DFT results

Compound & Space group & System & Theory & Result & observed \\
\hline
Fe$_{10}$GaB$_{3}$ & Fm$\bar{3}$m & - & r2SCAN meta-GGA & largest atom-resolved magnetic moment 2.57 μ_B; μ_0M_s 1.82 T; modulus of the electron spin polarization P(E$_{F}$) 26 %; energy change from FM to the most stable non-FM ordering 162 meV per magnetic atom & - \\
CoPd(111) surface & Cmcm & - & RPBE & surface energy per unit area 1.4 J m-2 & - \\
Lu$_{3}$Ni$_{7}$B$_{2}$(10$\bar{1}$2) surface & P6$_{3}$/mmc & no spin & r2SCAN meta-GGA & workfunction 3.8 eV & - \\
Mn$_{6}$Fe$_{2}$NbN$_{9}$ & C2/m & - & r2SCAN meta-GGA & ρ 6.49 g/cm^3; ΔE vs. competing phases 75 meV atom⁻¹; cohesive energy 4.85 eV atom⁻¹; DOS(E$_{F}$) 0.36 per eV per atom & - \\
RbGaTe2 & C2/c & - & r2SCAN+rVV10 & ΔE$_{f}$ -0.8 eV atom⁻¹ & - \\
YPa3N6 & Ia-3 & - & r2SCAN meta-GGA & magnetic moment per atom 0.0 Bohr magnetons per atom & - \\
Si$_{2}$As$_{2}$H$_{7}$ & P$\bar{1}$ & - & r2SCAN meta-GGA & incompressibility 5 GPa & - \\
LaThB$_{4}$C$_{2}$(11$\bar{2}$6) surface & R$\bar{3}$m & - & r2SCAN meta-GGA & surface energy per unit area 1.5 J m-2 & - \\
Ca$_{5}$La$_{2}$Ti$_{8}$O$_{24}$(010) surface & Pm & - & r2SCAN meta-GGA & surface energy per unit area 1.1 J m-2 & - \\
MoAlGe(011) surface & F222 & - & r2SCAN meta-GGA & surface energy per unit area 1.9 J m-2 & - \\
MnGe & Pnma & - & r2SCAN meta-GGA & largest atom-resolved magnetic moment 2.27 μ_B; μ_0M_s 0.81 T & MnGe (B20 cubic, P213): ordered moment 1.83 μB (for Mn, 10 K, neutron powder diffraction); MnGe (cubic B20 (FeSi type), P213): saturation moment per atom 1 μB (ceramic, high-field magnetisation) \\
SrCu$_{2}$GeSe$_{4}$ & P3$_{1}$21 & - & r2SCAN+rVV10 & elastic shear modulus 26 GPa; tensile modulus 67 GPa & - \\